First-principles data

formula  symmetry  system  functional  remark  highest zone-center phonon frequency [cm-1]  experiment
Si2GeSn  P-4m2  +1% biaxial strain in the (001) plane  PET-MAD-S 1.6 (machine-learned potential)  without LO-TO splitting  370  -
B2 AlCo  Pm-3m, No. 221  under an applied pressure of 6 GPa  PBEsol  without LO-TO splitting  360  -
InGaS2  -  sheet, on the lattice of InGaSe2  PBEsol  without LO-TO splitting  301  -
GaB3N2As2  Pmm2  -  rVV10  without LO-TO splitting  1378  -
monoclinic AlFeIn2O6  C2/m, No. 12  -  MACE-MPA-0 (machine-learned potential)  without LO-TO splitting  650  -
3R-MoS2  -  under an applied pressure of 2 GPa  GFN1-xTB (tight binding)  doubtful: it relaxed to a cell whose proportions differ from the given one's by over 8%; without LO-TO splitting  410  MoS2 (P63/mmc) at ambient pressure: highest zone-centre phonon 470 cm⁻¹ (300 K, infrared reflectivity)
orthorhombic GaInNAs  I2_12_12_1, No. 24  -  PBE  without LO-TO splitting  482  -
Cu3PSb  Pmm2  -  PET-MAD-S 1.6 (machine-learned potential)  doubtful: it relaxed to a cell whose proportions differ from the given one's by over 8%; without LO-TO splitting  379  -
orthorhombic Ga4P2AsSb  Pmm2, No. 25  -  PBE  without LO-TO splitting  323  -
Mg2Pb  Fm-3m  +2% uniaxial strain along [110], other dimensions held  PET-OMat-S (machine-learned potential)  without LO-TO splitting  190  -
trigonal SnGe7Pb4  P3m1, No. 156  -  PET-MAD-S 1.6 (machine-learned potential)  without LO-TO splitting  256  -
orthorhombic GeO2  Fddd, No. 70  -  PBEsol  without LO-TO splitting  1072  GeO2 (rutile-type, P42/mnm): highest zone-centre phonon 873 cm⁻¹ (300 K, micro-Raman spectroscopy)
trigonal Ga3InSe3S  P3m1, No. 156  +0.5% [0001] uniaxial strain  PBE+D3(BJ)  without LO-TO splitting  300  -
Gd2GaAlO6  Cm  -  MACE-MPA-0 (machine-learned potential)  without LO-TO splitting  659  -
fct PtFe  -  (001) plane strained biaxially by +1.6%, remaining dimensions unchanged  MEAM (force field)  without LO-TO splitting  206  -
trigonal Sn2AgPt  P-3m1, No. 164  -  PBE  without LO-TO splitting  161  -